Calculated properties

compound	symmetry	system	theory	result	observed
Co<sub>4</sub>Fe<sub>5</sub>Ge	C2/m, monoclinic	-	r2SCAN	density 8.47 g/cm^3; energy relative to competing phases 13 meV atom⁻¹; cohesive energy E<sub>c</sub> 4.78 eV/atom; density of states at the Fermi energy 0.30 per eV per atom	-
TiMnIr2	P4/mmm	(100) surface	r2SCAN	surface energy 2.71 J/m2	-
BiTeO4	Cc	-	HSE06	calculated band gap 3.81 eV	-
PtPd<sub>2</sub>Nb(112) surface	I4/mmm, tetragonal	-	r2SCAN	E<sub>vac</sub> − E<sub>F</sub> 4.89 eV	-
La7TeI12	R-3	-	r2SCAN+rVV10	E<sub>form</sub> -1.64 eV/atom	-
Ce<sub>3</sub>As<sub>2</sub>S	Immm, orthorhombic	-	r2SCAN	density 6.14 g/cm^3; energy relative to competing phases -4 meV atom⁻¹; cohesive energy E<sub>c</sub> 5.41 eV/atom; density of states at the Fermi energy 0.39 per eV per atom	-
Zr3Zn3N	Fd-3m	(100) surface	r2SCAN+rVV10	surface energy 2.22 J/m2	-
SnBaS<sub>3</sub>	Pnma, orthorhombic	-	r2SCAN	magnetic moment 0.00 Bohr magnetons per atom	-
rutile tin dioxide	P4<sub>2</sub>/mnm, tetragonal	-	r2SCANh	calculated band gap 2.79 eV	band gap 3.5 eV (n-type electrode)
Be<sub>2</sub>Tb<sub>3</sub>Ge<sub>4</sub>	C2/m, monoclinic	-	r2SCAN	mean atomic volume 18.7 Å³/atom	-
CaCuSi2	P21/m	-	r2SCAN	magnetic moment 0.00 Bohr magnetons per atom	-
HgBaSe<sub>2</sub>	Pmc2<sub>1</sub>, orthorhombic	-	HSE06	calculated band gap 1.59 eV	band gap 1.56 eV (optical diffuse reflectance spectroscopy)
Y4UPd15	P4/mmm	(001) surface	r2SCAN	surface energy 1.53 J/m2	-
Y11Al20WO48	F222	-	r2SCAN	magnetic moment 0.04 Bohr magnetons per atom	-
Ru<sub>2</sub>Hg<sub>2</sub>O<sub>7</sub> pyrochlore(110) surface	-	-	r2SCAN	surface energy 0.99 J/m2	-
La2ZnO4	Pnma	-	HSEsol	calculated band gap 4.30 eV	-